DFT results

Measurements on undoped MgWO4 (wolframite, P2/c) find a band gap of 4.06 eV (direct, optical absorption). Calculations on Bi at the Mg position in wolframite-type magnesium wolframate (1 out of 4) with M08-SO (remark: doubtful) yield a calculated largest spacing between adjacent energy levels near the Fermi level of 3.420 eV.
Calculations on Al4P2AsSb (No. 82) with DFT-PBEsol yield a calculated largest spacing between adjacent energy levels near the Fermi level of 1.099 eV and a calculated energy of the lowest unoccupied state relative to the highest occupied state of 1.099 eV.
With DFT-PBEsol, we obtain for neutral Ga on the In site (site 1 of 2) in GaIn4ScN6 (No. 143) (periodic cell with 36 atoms) a calculated largest spacing between adjacent energy levels near the Fermi level of 0.902 eV and a calculated energy of the lowest unoccupied state relative to the highest occupied state of 0.902 eV.
In experiments on SrNb2V2O11 (Cm), the band gap is 2.01 eV (powder, UV-vis diffuse reflectance). Calculations on SrNb2V2O11 (Cm) with HISS yield a calculated largest spacing between adjacent energy levels near the Fermi level of 4.458 eV and a calculated energy of the lowest unoccupied state relative to the highest occupied state of 4.458 eV.
Calculations on a neutral missing Ga atom in Al5Ga2InN8 (No. 115) (periodic cell with 32 atoms) with DFT (LDA) yield a calculated largest spacing between adjacent energy levels near the Fermi level of 1.872 eV and a calculated energy of the lowest unoccupied state relative to the highest occupied state of 0.095 eV.
With DFT (r2SCAN), we obtain for La at the Ac position in BiAcK2Se4 (No. 10) (1 out of 4) a calculated largest spacing between adjacent energy levels near the Fermi level of 2.077 eV and a calculated energy of the lowest unoccupied state relative to the highest occupied state of 2.077 eV.
Calculations on a neutral Al vacancy in YSc2AlN4 (R-3m) (32-atom cell) with ωB97X (remark: doubtful: the moment doesn't fit the electron count, so bands are partly filled on this k-mesh) yield a calculated largest spacing between adjacent energy levels near the Fermi level of 0.887 eV, a calculated energy of the lowest unoccupied state relative to the highest occupied state of 0.000 eV, a net μ_spin per cell of 1.75 μB and a max. atomic spin moment ms of 0.283 μB.
With r2SCAN+rVV10, we obtain for Se substituting for S (site 1 of 5) in NaPS3 (P21/m) (1 in 24) a calculated largest spacing between adjacent energy levels near the Fermi level of 2.250 eV and a calculated energy of the lowest unoccupied state relative to the highest occupied state of 2.250 eV.
With hybrid DFT (HSE06), we obtain for Al4Ga4P7As (No. 8) a calculated largest spacing between adjacent energy levels near the Fermi level of 2.151 eV and a calculated energy of the lowest unoccupied state relative to the highest occupied state of 2.151 eV.
Calculations on neutral In on the Al site in AlGa4In2As7 (No. 160) (periodic cell with 56 atoms) with evGW0@r2SCAN yield a calculated largest spacing between adjacent energy levels near the Fermi level of 0.958 eV and a calculated energy of the lowest unoccupied state relative to the highest occupied state of 0.958 eV.
In the lab, undoped Sr2SnO4 (Cmce) shows an optical gap of 4.6 eV (roughly, at an unstated temperature, by optical absorption). With rev-vdW-DF2, we obtain for Ta at the Sr position in Sr2SnO4 (distrontium stannate) (No. 64) (1 out of 8) a calculated largest spacing between adjacent energy levels near the Fermi level of 1.485 eV and a calculated energy of the lowest unoccupied state relative to the highest occupied state of 0.000 eV.
Calculations on Cl at the Br position (site 2 of 2) in Tl2KBr3 (No. 12) (1 out of 15) with DFT-PBEsol yield a calculated largest spacing between adjacent energy levels near the Fermi level of 2.682 eV and a calculated energy of the lowest unoccupied state relative to the highest occupied state of 2.682 eV.